rock-salt ZrN by PBE → calculated density 7.255 g/cm³, mean nearest-neighbour distance 2.292 Å, cell length a 4.584 Å, mean distance d_avg of the 6 nearest atoms from the N site 2.292 Å [experiment: density 7.349 g/cm³ (NaCl type, X-ray density), a = 4.577 Å (fcc)]
rhombohedral Cd2SbCl in R3m by PBEsol → calculated density 4.907 g/cm³, mean nearest-neighbour distance 2.745 Å, cell length a 4.670 Å, unit cell dimension c 20.53 Å, mean distance d_avg of the 4 nearest atoms from the Sb site 2.716 Å
hexagonal intermetallic MgAg3 in P63/mmc by PBE → calculated density 8.025 g/cm³, mean nearest-neighbour distance 2.936 Å, cell length a 5.875 Å, unit cell dimension c 4.817 Å, mean distance d_avg of the 12 nearest atoms from the Ag site 2.942 Å
LiNi6P4 in P-6m2 by PBE → calculated density 6.147 g/cm³, mean nearest-neighbour distance 2.286 Å, cell length a 6.651 Å, unit cell dimension c 3.406 Å, first-shell ⟨d⟩ at the Ni site 2.446 Å
orthorhombic barium palladium oxide Ba2PdO3 in Immm by PBE → calculated density 6.660 g/cm³, mean nearest-neighbour distance 2.269 Å, cell length a 3.872 Å, unit-cell parameter b 4.134 Å, unit cell dimension c 13.37 Å, mean distance d_avg of the 7 nearest atoms from the Ba site 2.784 Å [experiment: a = 3.836, b = 4.08, c = 13.335 Å (powder X-ray diffraction, on the paper's own axes)]
hexagonal titanium phosphide Ti2P in P-62m by PBE → calculated density 4.741 g/cm³, mean nearest-neighbour distance 2.526 Å, cell length a 6.620 Å, unit cell dimension c 3.507 Å, first-shell ⟨d⟩ at the Ti site 2.713 Å [experiment: a = 6.715, c = 3.462 Å (Fe2P type); Ti2P (phase not stated): density 4.67 g/cm³ (X-ray)]
tetragonal PbTiO3 in P4mm by PBEsol (remark: doubtful) → calculated density 7.925 g/cm³, unit cell dimension c 4.258 Å [experiment: density 7.82 g/cm³ (macedonite, tetragonal, natural mineral), a = 3.899, c = 4.153 Å (tetragonal perovskite)]
hexagonal GeC in P-6m2 by r²SCAN+D3(BJ) → calculated density 6.416 g/cm³, mean nearest-neighbour distance 2.226 Å, cell length a 3.038 Å, unit cell dimension c 2.741 Å, shortest interatomic distance involving Ge 2.226 Å
PbZnS2 in P3m1 by PBEsol → calculated density 6.868 g/cm³, mean nearest-neighbour distance 2.667 Å, cell length a 3.820 Å, unit cell dimension c 19.33 Å, mean distance d_avg of the 6 nearest atoms from the S site 2.741 Å
Ga3AlN4 in R3m by PBEsol → calculated density 5.442 g/cm³, mean nearest-neighbour distance 1.924 Å, cell length a 3.159 Å, unit cell dimension c 30.95 Å, mean distance d_avg of the 4 nearest atoms from the N site 1.935 Å
orthorhombic intermetallic MgPdZn in Imma by PBEsol → calculated density 6.813 g/cm³, mean nearest-neighbour distance 2.654 Å, cell length a 4.963 Å, unit-cell parameter b 5.480 Å, unit cell dimension c 7.031 Å, mean distance d_avg of the 12 nearest atoms from the Pd site 2.789 Å
PdRu3SiGe3 in Pm by PBEsol → calculated density 9.409 g/cm³, mean nearest-neighbour distance 2.451 Å, cell length a 5.837 Å, unit-cell parameter b 3.068 Å, unit cell dimension c 6.461 Å, conventional unit cell angle β 90.70 degrees
hexagonal cesium sulfide Cs2S in P63/mmc by PBEsol → calculated density 4.580 g/cm³, mean nearest-neighbour distance 3.471 Å, cell length a 5.717 Å, unit cell dimension c 7.632 Å, first-shell ⟨d⟩ at the Cs site 3.723 Å [experiment: Cs2S (Pnma): density 4.15 g/cm³ (pycnometric)]
rhombohedral Al7N4P3 in R3m by PBEsol → calculated density 2.833 g/cm³, mean nearest-neighbour distance 2.029 Å, cell length a 3.374 Å, unit cell dimension c 60.26 Å, first-shell ⟨d⟩ at the Al site 2.081 Å
beta′-AgZn, ε_biax = +1% in the (001) plane by r2SCAN → calculated density 9.235 g/cm³, mean nearest-neighbour distance 2.725 Å, shortest Zn nearest-neighbour distance 2.725 Å, longest center-to-vertex distance in the Zn coordination polyhedron 2.725 Å, (001) out-of-plane strain -1.576 %
tetragonal ordered AlAs0.5Sb0.5 in P-4m2 by PBEsol → calculated density 4.000 g/cm³, mean nearest-neighbour distance 2.535 Å, cell length a 4.190 Å, unit cell dimension c 5.926 Å, mean distance d_avg of the 4 nearest atoms from the Al site 2.568 Å
ZrGeO4 in P-4m2 by PBE → calculated density 5.761 g/cm³, mean nearest-neighbour distance 1.957 Å, cell length a 3.460 Å, unit cell dimension c 5.487 Å, mean distance d_avg of the 4 nearest atoms from the Ge site 1.930 Å
gallium arsenide GaAs, uniaxial strain ε = -3% along [001] by PBE → calculated density 5.064 g/cm³, mean nearest-neighbour distance 2.489 Å, shortest Ga nearest-neighbour distance 2.489 Å, longest center-to-vertex distance in the Ga coordination polyhedron 2.489 Å, mean lateral strain ε_lat 0.965 % [experiment: unstrained GaAs (cubic, F-43m): density 5307 kg/m³, or 5.307 g/cm³ (single crystal)]
orthorhombic indium scandium aluminum nitride InSc2Al3N6 in Amm2 by r2SCAN → calculated density 5.007 g/cm³, mean nearest-neighbour distance 2.048 Å, cell length a 4.378 Å, unit-cell parameter b 4.401 Å, unit cell dimension c 12.73 Å, mean distance d_avg of the 6 nearest atoms from the In site 2.211 Å
triclinic SnGeBi2Te5 in P1, 56% unlike-species pairs, P1 ordering by PBEsol → calculated density 7.141 g/cm³, mean nearest-neighbour distance 2.936 Å, cell length a 7.442 Å, unit-cell parameter b 7.543 Å, unit cell dimension c 11.57 Å
hcp Mg in P63/mmc by PBEsol → calculated density 1.793 g/cm³, mean nearest-neighbour distance 3.167 Å, cell length a 3.172 Å, unit cell dimension c 5.168 Å, mean distance d_avg of the 6 nearest atoms from the Mg site 3.167 Å [experiment: density 1.7 g/cm³ (hcp, 298 K), a = 3.209, c = 5.209 Å (hcp)]
tetragonal strontium zirconium ruthenium oxide Sr2ZrRuO6 in P4/mbm by PBE → calculated density 5.804 g/cm³, mean nearest-neighbour distance 2.152 Å, cell length a 5.675 Å, unit cell dimension c 8.234 Å
AuInF4 in Cmmm by PBE+D3(BJ) → calculated density 6.167 g/cm³, mean nearest-neighbour distance 2.154 Å, cell length a 7.679 Å, unit-cell parameter b 8.126 Å, unit cell dimension c 3.347 Å, mean distance d_avg of the 6 nearest atoms from the In site 2.120 Å
PbTi2SiO6 in P4/mmm by PBEsol → calculated density 6.120 g/cm³, mean nearest-neighbour distance 2.092 Å, cell length a 5.476 Å, unit cell dimension c 3.865 Å, mean distance d_avg of the 12 nearest atoms from the Si site 2.720 Å